First-principles data

Rh$_3$Ni$_4$, thin (001)-oriented layer, about 12 Å thick ({100} on the underlying cubic axes), with Co for the outermost Rh | DFT-LDA | total magnetic moment per atom 0.96 μB/atom
(110)-oriented MnFePtNi$_3$ surface [P4mm, tetragonal], 3.7 Å film | GGA-PBEsol | E$_{surf}$ 2.32 J/m²
Bi2Se2Te [R3m], sheet, 2 layers | r2SCAN+D3(BJ) | theoretical minimum direct band gap 0.705 eV; vs measured: bulk Bi2Se2Te (alloy, R-3m): band gap 0.25 eV (ARPES at 10-80 K)
CaTaIr [P4/nmm], (100) surface, 4.5 Å film | GGA-PBEsol | vacuum work function 2.86 eV
Sr$_3$Zn$_3$SiGe$_2$ [R32, rhombohedral] | PET-OMat-S (machine-learned potential) | bulk modulus B$_0$ 45 GPa
pseudobrookite-type aluminium titanate, Cr on the Al site, 25% Cr | RS-DDH | theoretical maximum bandgap in the neighbourhood of the Fermi energy 3.950 eV | theoretical energy gap between occupied and unoccupied states 3.950 eV | total magnetic moment per cell 3 Bohr magnetons | max. atomic spin moment m$_s$ 2.519 Bohr magnetons
Mg$_3$CdZn$_2$S$_6$ [Cm, monoclinic], Na on the Mg site (site 1 of 3), 1 in 9 | DFT-LDA (remark: doubtful: it includes the strain energy of another functional's geometry) | energy of substitution 2.68 eV
VW$_3$B$_8$ [P6/mmm, hexagonal] | GGA-PBEsol | bulk modulus B$_0$ 332 GPa
Rb2Li2ZrTe4 [C2], neutral Zr-on-Li antisite (site 2 of 2), 36-atom cell, from the pure elements | GGA-PBEsol | E$_f$ 1.45 eV
(10-10)-oriented Y$_2$RuIn$_3$ surface [P6$_3$/mmc, hexagonal], 10.0 Å film | PET-MAD-S 1.6 (machine-learned potential) | E$_{surf}$ 1.11 J/m²
AlSiO$_3$ [P-31m, trigonal] | GGA-PBEsol (remark: without LO-TO splitting) | maximum zone-center phonon frequency (no LO-TO splitting) 906 cm^-1
Sc$_4$GeTe$_3$ [Cmmm, orthorhombic], Sb on the Ge site, 1 in 4 | DFT-LDA | electronic DOS in a window of about ±0.4 eV centered on the Fermi energy 0.554 states/eV per atom